Simulation summary

| Compound | Space group | System | Method | Remark | Result | experiment |
|---|---|---|---|---|---|---|
| PtTe | R3̄m, #166 | +2.4% axial strain in the [11̄00] direction | rev-vdW-DF2 | - | density of states within about 0.2 eV of the Fermi energy 0.520 states/eV per atom; average electron speed at the Fermi level 7.152 10⁵ m/s; strain energy E_s 3.562 meV per atom; uniaxial stress σ (positive in tension) 1.954 GPa | - |
| In5GaN6 | P31m | - | DFT-LDA | - | calculated energy band gap 0.00 eV | - |
| PdTeSe | P2₁/c, #14 | -0.8% axial strain in the [010] direction | r²SCAN+rVV10 | without LO-TO splitting | top zone-centre optical mode 232 cm⁻¹ | - |
| YVB₄ | P6/mmm, #191 | - | MS-B86bl | - | formation energy from the elements -0.67 eV/atom | - |
| copper metavanadate (CuV₂O₆) | P1̄, #2 | +1% axial strain in the [001] direction | rev-vdW-DF2+U | - | magnetization M 0.11 Bohr magnetons per atom | - |
| AgAl₃As₂Se₂ | P4̄m2, #115 | - | r²SCAN0 | - | calculated energy band gap 3.02 eV | - |
| Sc₃C₂ | R3̄m, #166 | - | HSE06 hybrid DFT | - | lowest zone-centre optic mode frequency (negative when imaginary) 130.1 cm⁻¹ | - |
| InB₃N₄ | P4̄3m, #215 | ε_biax = -1% in the (111) plane | RS-DDH | - | calculated minimum direct band gap 4.765 eV | - |
| Pd₃Se₂ | R32, #155 | - | HSE06 hybrid DFT | - | lowest zone-centre optic mode frequency (negative when imaginary) 114.4 cm⁻¹ | - |
| WIn₂AsO₈ | Cmmm, #65 | - | MS1 | - | volume per atom 12.0 A^3/atom | - |
| TaHf₄VC₃ | P3m1, #156 | - | GGA-PBEsol | - | lowest zone-centre optic mode frequency (negative when imaginary) -47.62 cm⁻¹ | - |
| LiAgIn₂Se₃S | P1, #1 | - | HSE06 hybrid DFT | - | maximum phonon frequency at Γ (simulation cell) 339.3 cm⁻¹; LiAgIn₂S₄–LiAgIn₂Se₄ mixing energy (I4̄ endmembers as reference) 2.056 meV per atom | - |
| TiAg₂Sb | P4/mmm, #123 | - | r2SCAN meta-GGA | - | density of states within about 0.2 eV of the Fermi energy 0.564 states/eV per atom; average electron speed at the Fermi level 3.924 10⁵ m/s; Drude plasma energy ħω_p averaged over directions 3.680 eV; Drude plasma frequency for light polarized in the basal plane 4.208 eV; unscreened plasma frequency along c 2.284 eV; direction-averaged resistivity scaling figure of merit (ρ_0λ) 15.72 10⁻¹⁶ Ω m² | - |
| Y₄SiGe₃O₁₄ | Pm, #6 | - | r2SCAN meta-GGA | - | average nearest-neighbor distance around Si (CN = 4) 1.635 Å; average nearest-neighbor distance around Ge (CN = 4) 1.750 Å | - |
| CsAcS₂ | R3̄m, #166 | - | r²SCAN+D3(BJ)-ATM | - | volume per atom 34.6 A^3/atom | - |
| TiV₃ | P4/nmm, #129 | - | GGA-PBEsol | - | cell parameter a 2.977 Å; lattice parameter c 12.51 Å; volumetric mass density 6.011 g/cc; average nearest-neighbor distance 2.578 Å | - |
| Ba₂MnZn₂As₂O₂ | I4/mmm, #139 | (001) biaxial strain, ε_∥ = +1%, ε_⊥ = 0 | GGA-PBEsol | - | lowest zone-centre optic mode frequency (negative when imaginary) 57.02 cm⁻¹ | - |
| CdZnSSe | Pmm2, #25 | ε_biax = +1.2% in the (001) plane | PBE0 | - | calculated minimum direct band gap 2.672 eV | Cd0.5Zn0.5S0.5Se0.5 (wurtzite, P63mc): band gap 2.45 eV (film, 300 K, optical transmission) |
| In₂Ga₃AsBi₄ | Imm2, #44 | - | PET-OMat-S (machine-learned potential) | without LO-TO splitting | top zone-centre optical mode 187 cm⁻¹ | - |
| MoGe | Cmcm | on the lattice of MoSi | HSE12 | - | density of states within about 0.2 eV of the Fermi energy 0.287 states/eV per atom; average electron speed at the Fermi level 4.720 10⁵ m/s | - |
| SrPtGe₃ | I4mm, #107 | +3.6% axial strain in the [001] direction | r²SCAN+SOC | - | volume per atom 20.8 A^3/atom | - |
| GaAl₄As₄Sb | I4̄m2, #119 | - | DFT-LDA | - | volume per atom 23.7 A^3/atom | - |
| Ni₃Ge | P6₃/mmc, #194 | -1.2% axial strain in the [11̄00] direction | GGA-PBEsol | - | volume per atom 10.9 A^3/atom | - |
| La₂Ag₃Si | Pmm2, #25 | - | HSE06 hybrid DFT | - | density of states within about 0.2 eV of the Fermi energy 0.508 states/eV per atom | - |
| Ba₂ZrHfO₆ | P4/mmm, #123 | - | HSE06 hybrid DFT | - | volumetric mass density 7.262 g/cc; average nearest-neighbor distance 2.263 Å; cell parameter a 4.183 Å; lattice parameter c 8.368 Å; average of the 6 shortest interatomic distances from the Hf site 2.090 Å | - |
| CoGeSTe | Cm, #8 | - | BLYP | doubtful: it includes the strain energy of another functional's geometry | formation energy from the elements 0.10 eV/atom | - |
| scandium tantalate (ScTaO₄) | C2/c, #15 | - | PET-OMat-S+D3(BJ) (machine-learned potential) | - | volume per atom 11.1 A^3/atom | - |
| Zr₂Al | I4/mcm, #140 | +4.5% axial strain in the [100] direction | EAM (force field) | - | strain energy E_s -0.286 meV per atom; uniaxial stress σ (positive in tension) -0.385 GPa | - |
| HfSiGe2O8 | Cmmm | - | r²SCAN+SOC | - | calculated minimum direct band gap 3.087 eV | - |
| Zr₃VO | Pm3̄m, #221 | - | r2SCAN meta-GGA | - | formation energy from the elements -1.03 eV/atom | - |
| ZrPtSe2Te2 | Cm | - | vdW-DF-cx | - | density of states within about 0.4 eV of the Fermi energy 0.269 states/eV per atom | - |
| W₃Ge₅As | C2, #5 | at the lattice parameters of Ta₃Ge₅As | GGA-PBEsol | - | lowest zone-centre optic mode frequency (negative when imaginary) 78.43 cm⁻¹ | - |